Task: estimate the DFT (PBE) result for Te-I (-0.5% biaxial strain parallel to (0001)).
Answer: atomic volume 35 Å³/atom
In the lab, unstrained Te (P3121) shows a volume of 33.99 Å³/atom (diffraction).